| compound | symmetry | experiment | functional | remark | atomic volume [Å^3/atom] |
|---|---|---|---|---|---|
| BaSrZr2O6 | P4/mmm | - | rigid-ion Morse (force field) | - | 14.6 |
| Al2AsGa2P3 | Amm2 | - | GFN1-xTB (tight binding) | - | 22.0 |
| GeN4Si2 | Imma | - | PET-OMAD-S (machine-learned potential) | - | 8.8 |
| GePbSe2 | P21/m | - | r2SCAN+rVV10 | - | 26.5 |
| Ga2Al3 | C2/m | - | DFT (PBE) | - | 17.2 |
| CdMnTe2 | P3m1 | - | MACE-MPA-0 (machine-learned potential) | not the ground state | 35.0 |
| LiNbO3-type MgO3Si | - | MgO3Si (Pbca): volume 10.39 Å³/atom (diffraction) | DFT (PBEsol) | - | 8.4 |
| Mg5O7Zn2 | C2/m | - | DFT (r2SCAN) | - | 9.4 |
| AlGa2O6Sc | R3 | - | DFT (PBEsol) | - | 9.9 |
| α-BMo | - | volume 10.23 Å³/atom (diffraction) | DFT (LDA) | - | 10.0 |
| AgCd | P-6m2 | AgCd (Pm-3m): volume 18.46 Å³/atom (diffraction) | DFT (PBEsol) | - | 18.3 |
| C3Ge5 | P-43m | - | DFT (r2SCAN) | - | 14.5 |